DFT results

LuScTa2O8 (space group P2), +0.8% biaxial strain in the (001) plane
functional: DFT (PBE)
longest O bond length in the first coordination shell: 2.291 Å
perpendicular strain ε$_{⊥}$ along the (001) normal: -0.661 %

GeSi$_{2}$ (space group P3m1), +2% uniaxial strain along [0001]
functional: PW91
average volume per atom: 21.8 Å^3/atom

Ca2OsH6 (space group Fm-3m), -1% biaxial strain in the (110) plane
functional: DFT (r2SCAN)
average volume per atom: 10.3 Å^3/atom

NbW$_{3}$CN$_{3}$ (space group P3m1), on the lattice of VW3CN3
functional: DFT-LDA
DOS within ~0.2 eV of E$_{F}$: 0.359 states/eV per atom

Ba3ZrTi2O9 (space group Pmm2), +3.6% biaxial strain in the (001) plane
functional: DFT (PBE)
average volume per atom: 14.6 Å^3/atom

ordered Cd$_{0.4}$Zn$_{0.6}$Se$_{0.8}$Te$_{0.2}$ (space group Imm2)
functional: DFT (PBE)
remark: doubtful
hole conductivity effective mass (directional harmonic mean): 0.177 mₑ

TaMoSe$_{4}$ (space group P$\bar{6}$m2), -2.25% biaxial strain in the (0001) plane
functional: DFT-LDA
DOS within ~0.2 eV of E$_{F}$: 0.461 states/eV per atom

YAl$_{2}$Si$_{2}$ (space group P$\bar{3}$m1)
functional: DFT (r2SCAN)
density of states at the Fermi level: 0.301 states/eV per atom

WSiC$_{2}$ (space group P3m1)
functional: r2SCAN+rVV10
DOS within ~0.4 eV of E$_{F}$: 0.317 states/eV per atom

Fe$_{6}$PdPt (space group P4/mmm)
functional: DFT (PBEsol)
E$_{form}$: 0.03 eV/atom

Na$_{2}$Ge$_{2}$Se$_{5}$ (space group Cmcm), -1.6% uniaxial strain along [010]
functional: DFT (r2SCAN)
calculated energy band gap: 1.90 eV

MnP-type FeAs (space group Pnma)
functional: DFT (PBE)
maximum local spin moment: 1.151 μB
measured: ordered moment = 0.5 μB (MnP type, for Fe, double-helical spin order)

Ti$_{3}$GeO$_{8}$ (space group P3m1), +1% biaxial strain in the (11-20) plane
functional: DFT (PBEsol)
perpendicular strain ε$_{⊥}$ along the (11$\bar{2}$0) normal: -1.353 %

PdNiGe (space group Amm2)
functional: MACE-MPA-0 (machine-learned potential)
E$_{form}$: -0.40 eV/atom

Y$_{2}$GeSiO$_{7}$ (space group Cm), +2% uniaxial strain along [001]
functional: DFT (PBEsol)
average volume per atom: 13.6 Å^3/atom

HfTaTi2Si4 (space group Pmm2)
functional: DFT (PBEsol)
remark: doubtful: it includes the strain energy of another functional's geometry
E$_{form}$: -0.50 eV/atom

GaAl$_{2}$BN$_{4}$ (space group Pm)
functional: PET-OMat-S (machine-learned potential)
lowest ω$_{opt}$(Γ) (< 0 if imaginary): -132.8 cm⁻¹

ZrS$_{3}$ (space group P2$_{1}$/m), on the lattice of TiS3
functional: PBE+D3(BJ)
calculated minimum vertical band gap: 0.329 eV
measured: unstrained ZrS3 (ZrSe3 type, P21/m): smallest direct gap = 2.57 eV (single crystal, E perpendicular to b, optical absorption)

PtTiSi (space group F$\bar{4}$3m)
functional: WC
⟨v$_{F}$⟩: 1.856 10⁵ m/s
maximum local spin moment: 0.134 μB

Ga$_{3}$Al$_{3}$As$_{5}$Sb (space group Cm), +2% biaxial strain in the (001) plane
functional: DFT (PBE)
remark: doubtful: the gap is so narrow that the bands may be inverted
hole conductivity effective mass (directional harmonic mean): 0.086 mₑ

Cd2BiPTe6 (space group P31m)
functional: PBEsol+D3(BJ)
remark: doubtful: it includes the strain energy of another functional's geometry
E$_{form}$: 0.00 eV/atom

Co6TaGeSi (space group P-6), spins ferromagnetic
functional: revTPSS
remark: doubtful: it includes the strain energy of another functional's geometry
E$_{form}$: -0.15 eV/atom

Re2S3Se (space group P3m1)
functional: DFT-LDA
DOS within ~0.2 eV of E$_{F}$: 0.752 states/eV per atom

Ta2NbSi6 (space group C222), +2% biaxial strain in the (001) plane
functional: SevenNet-l3i5 (machine-learned potential)
average volume per atom: 15.1 Å^3/atom

KBiHf$_{2}$O$_{6}$ (space group Fm$\bar{3}$m)
functional: HSE06@PBE
calculated energy band gap: 2.42 eV

Ti2Ag (space group I4/mmm), +2% biaxial strain in the (001) plane
functional: rev-vdW-DF2
calculated energy band gap: 0.00 eV

BaSrNb2O6 (space group P4/mmm)
functional: DFT (PBEsol)
average volume per atom: 13.3 Å^3/atom

CsCl-type CsBr (space group Pm$\bar{3}$m), +1.2% biaxial strain in the (110) plane
functional: DFT (PBEsol)
remark: without LO-TO splitting
maximum zone-center phonon frequency (no LO-TO splitting): 70 cm⁻¹
measured: unstrained CsBr (Pm-3m): highest zone-centre phonon = 76.39 cm⁻¹ (measured phonon dispersion)

ordered TiSi$_{0.5}$Ge$_{1.5}$ (space group C222$_{1}$)
functional: revTPSS
DOS within ~0.4 eV of E$_{F}$: 0.355 states/eV per atom

Sc$_{2}$O$_{3}$ (space group R$\bar{3}$c), at 15 GPa
functional: DFT (PBEsol)
calculated minimum vertical band gap: 4.517 eV
measured: Sc2O3 (Ia-3) at ambient pressure: band gap = 6.0 eV (approximate)

ordered Ge$_{0.25}$Si$_{0.75}$ (space group C2)
functional: Tersoff (force field)
remark: without LO-TO splitting
maximum zone-center phonon frequency (no LO-TO splitting): 563 cm⁻¹
measured: Ge0.25Si0.75 (diamond-type random alloy, Fd-3m): highest zone-centre phonon = 502 cm⁻¹ (film, 300 K, Raman scattering)

PdPtSbAs (space group P3m1)
functional: DFT (PBEsol)
DOS within ~0.2 eV of E$_{F}$: 0.556 states/eV per atom
⟨v$_{F}$⟩: 6.094 10⁵ m/s